Formula	Symmetry	System	experiment	Method	Remark	Result
HfSSi	P4/nmm, tetragonal	-	volume = 16.52 Å³/atom (diffraction)	PET-OMAD-S (machine-learned potential)	-	volume per atom 16.2 Å^3/atom
rock salt cesium chloride	Fm-3m, cubic	-	CsCl (CsCl structure, Pm-3m): Young's modulus = 25.17 GPa (polycrystal, 298 K, Voigt-Reuss-Hill average of single-crystal constants, from single-crystal elastic constants); CsCl (CsCl type, Pm-3m): shear modulus = 9.91 GPa (293 K, Hill average from single-crystal constants, ultrasonic pulse)	LDA	-	VRH shear modulus G 7.49 GPa; Young's modulus (Voigt–Reuss–Hill average) 19.93 GPa; elastic stiffness coefficient c11 47.06 GPa; elastic stiffness coefficient c12 5.82 GPa; elastic stiffness coefficient c44 3.19 GPa; highest phonon frequency at q = 0 for the cell used in the calculation 120.2 cm⁻¹
InLuPd₂	Fm-3m, cubic	in the unit cell of ScPd₂In	-	PBEsol	-	average DOS within approximately ±0.2 eV of the Fermi level 0.443 states/eV per atom; Fermi-surface average of vF 7.403 10⁵ m/s
Na	P63/mmc	-	a = 3.767, c = 6.154 Å (hcp A3, below 51 K)	PBEsol	doubtful	average nearest-neighbor distance ⟨dNN⟩ 3.658 angstrom; a 3.658 angstrom; c-axis lattice parameter 6.129 angstrom; smallest separation between any sodium atom and another atom 3.658 angstrom
CNTaTi	P3m1, trigonal	-	-	WC	-	average DOS within approximately ±0.2 eV of the Fermi level 0.270 states/eV per atom; Fermi-surface average of vF 4.365 10⁵ m/s
ClHPb	P4/nmm, tetragonal	in the unit cell of PbFCl	-	GLLB-SC	-	hole conductivity effective mass (directional harmonic mean) 0.534 m0
ZrNi2Si2	I4/mmm	-	-	LDA	-	E_form -0.91 eV per atom
CaSr₃	Pm-3m, cubic	-	-	PBEsol	-	volume per atom 48.9 Å^3/atom
boron thiophosphate	I-4, tetragonal	-	BPS4 (I222): volume = 22.15 Å³/atom (diffraction)	BLYP	-	volume per atom 21.3 Å^3/atom
rock salt calcium selenide	-	-	-	PBE	-	hole conductivity effective mass (directional harmonic mean) 0.402 m0
lanthanum aluminum germanide	P4/nmm, tetragonal	-	LaAlGe (I41md): volume = 23.23 Å³/atom (diffraction)	PW91	-	volume per atom 23.3 Å^3/atom
zinc blende indium phosphide	F-43m, cubic	under uniaxial strain of +1.5% in the [001] direction, other dimensions fixed	-	Vashishta (force field)	-	energy relative to the unstrained structure 1.785 meV atom⁻¹; uniaxial normal stress (compression negative) 1.496 GPa
AgMo₃	P4/mmm, tetragonal	-	-	PBE	doubtful	average DOS within approximately ±0.2 eV of the Fermi level 0.987 states/eV per atom
beryllium chloride	P3₁21, trigonal	-	-	PET-OMAD-S (machine-learned potential)	-	bulk elastic modulus 22 GPa
B₈NP₇	P3m1, trigonal	-	-	PBEsol	-	hole conductivity effective mass (directional harmonic mean) 0.368 m0; VRH shear modulus G 170.5 GPa; Young's modulus (Voigt–Reuss–Hill average) 389.8 GPa; highest phonon frequency at q = 0 for the cell used in the calculation 853.6 cm⁻¹; ΔH_mix relative to BN (P63mc) and BP (P63mc) 168.0 meV atom⁻¹; Poisson's ratio from the Hill-averaged bulk and shear moduli 0.143
AlInP₂	P-4m2, tetragonal	in the unit cell of GaAlP₂	-	LDA	-	hole conductivity effective mass (directional harmonic mean) 0.274 m0
Nb	Im-3m	at 8 GPa	-	PBEsol	-	average DOS within approximately ±0.2 eV of the Fermi level 1.462 states/eV per atom; Fermi-surface average of vF 5.840 10⁵ m/s
CGe₂Si	P-4m2, tetragonal	(001) plane strained biaxially by +3%	-	PBE	-	volume per atom 17.6 Å^3/atom
Cd₃STe₂	I-4m2, tetragonal	-	-	PET-OMAD-S (machine-learned potential)	without LO-TO splitting	highest phonon wavenumber at q = 0 (without LO–TO splitting) 234 cm⁻¹
CuRuTiW	P4mm, tetragonal	-	-	r2SCAN+SOC	-	average DOS within approximately ±0.2 eV of the Fermi level 0.406 states/eV per atom; Fermi-surface average of vF 3.872 10⁵ m/s
BGaP₂	P-4m2, tetragonal	-	-	PET-OMAD-S (machine-learned potential)	-	VRH shear modulus G 70.43 GPa; Young's modulus (Voigt–Reuss–Hill average) 175.4 GPa; elastic stiffness coefficient c11 216.4 GPa; elastic stiffness coefficient c12 47.09 GPa; elastic stiffness coefficient c13 74.98 GPa; elastic stiffness coefficient c33 205.8 GPa
AlB₂N₂P	P3m1, trigonal	(0001) plane strained biaxially by -0.75%	-	r2SCAN	-	strain along the (0001) plane normal 0.227 %
AgCuIn	F-43m, cubic	-	-	PBEsol	-	lowest q = 0 optical phonon frequency ν_opt (minus sign if imaginary) 118.4 cm⁻¹; dimensionless electron–phonon coupling λel-ph 0.353; electron mean free path at 300 K 16.62 nm
hcp silver	-	(0001) plane strained biaxially by -0.5%	unstrained Ag (Fm-3m): plasma energy = 8.88 eV (Drude fit to reflectance), plasma energy = 8.9 eV (Drude fit to optical data); unstrained Ag (phase not stated): plasma energy = 9.01 eV (Drude fit to measurements, epsilon infinity taken as 1)	PBEsol	-	average DOS within approximately ±0.2 eV of the Fermi level 0.290 states/eV per atom; Fermi-surface average of vF 12.90 10⁵ m/s; direction-averaged ωp 9.069 eV; Drude ħω_p (ab-plane component) 9.068 eV; free-carrier plasma energy in the c direction 9.072 eV; ρ0λ averaged over transport directions 8.203 10⁻¹⁶ Ω m²
ZrVN2	R-3m	-	-	LDA	-	E_form -1.73 eV per atom
YScGaN3	P3m1	-2.25% biaxial strain in the (0001) plane	-	LDA	-	average electron effective mass 0.34 m0
hcp potassium	P6₃/mmc, hexagonal	-	K (Im-3m): resistivity = 6.29 μΩ cm (273 K, printed as conductivity), resistivity = 7 μΩ cm (273 K)	PBEsol	-	phonon contribution to the basal-plane electrical resistivity at 300 K 5.295 μΩ-cm; phonon-limited electrical resistivity ρc at 300 K 5.659 μΩ-cm; electron mean free path at 300 K 40.67 nm
Rb2PdC2	P-3m1	-	a = 5.357, c = 5.289 Å (298 K, neutron powder diffraction)	PBEsol	-	a 5.338 angstrom; c-axis lattice parameter 5.235 angstrom; mass density 3.874 g/cc; average nearest-neighbor distance ⟨dNN⟩ 2.155 angstrom; average bond length from Rb to its 12 closest atoms 3.489 angstrom
CsCl-type OsZr	-	-	-	MACE-MPA-0 (machine-learned potential)	without LO-TO splitting	highest phonon wavenumber at q = 0 (without LO–TO splitting) 165 cm⁻¹
Al₅Ta₃	P4/mmm, tetragonal	-	-	LDA	-	volume per atom 15.6 Å^3/atom
Cd₂Se₃Zn	I-4m2, tetragonal	-	Cd2Se3Zn (alloy, P63mc): band gap = 1.99 eV (295 K, photoluminescence)	PBE	-	calculated bandgap 0.60 eV
CNNbW	P3m1, trigonal	-	-	r2SCAN	doubtful	phonon contribution to the basal-plane electrical resistivity at 300 K 23.00 μΩ-cm; phonon-limited electrical resistivity ρc at 300 K 32.16 μΩ-cm; dimensionless electron–phonon coupling λel-ph 0.097; electron mean free path at 300 K 26.08 nm